Experiment gives SiC (F-43m) a smallest direct gap of 6.0 eV (cubic, 300 K). We ran PBEsol on 3C-SiC and found that its theoretical minimum direct band gap is 4.443 eV.

When γ-Ge3N4 [Fd-3m, No. 227] is calculated with PBE, the theoretical minimum direct band gap is 2.256 eV.

We ran PBE on Hf2ZrTiS8 [P-42m, No. 111] (at 5 GPa) and found that its theoretical minimum direct band gap is 0.561 eV.

We ran PBE0 on ZrGeO4 [I-4m2, No. 119] and found that its theoretical minimum direct band gap is 5.934 eV.

In experiments on MgO (Fm-3m), the band gap is 7.8 eV. When MgO [Pm-3n] is calculated with PBE, the theoretical minimum direct band gap is 2.903 eV.

When LuScO2I2 [P4mm, No. 99] (on the lattice of LuScO2Br2) is calculated with LDA, the theoretical minimum direct band gap is 2.772 eV.

We ran HSE06@PBE on GeSi2N4 [Cc, No. 9] (-1% uniaxial strain along [001]) and found that its theoretical minimum direct band gap is 5.105 eV.

When BaHfS3 [P3m1, No. 156] is calculated with GW (G₀W₀@LDA), the theoretical minimum direct band gap is 2.713 eV.

When a 2D sheet of TlGaSSe is calculated with HSE06, the theoretical minimum direct band gap is 1.091 eV.

When a 2D sheet of WTe2 (+3% biaxial strain in its plane) is calculated with WC, the theoretical minimum direct band gap is 0.910 eV.

We ran HSE06@PBE on GaAlAs2 [Cm, No. 8] and found that its theoretical minimum direct band gap is 1.679 eV.

When Ge3Hf3N8 [P-6, No. 174] is calculated with HSE06@PBE, the theoretical minimum direct band gap is 2.909 eV.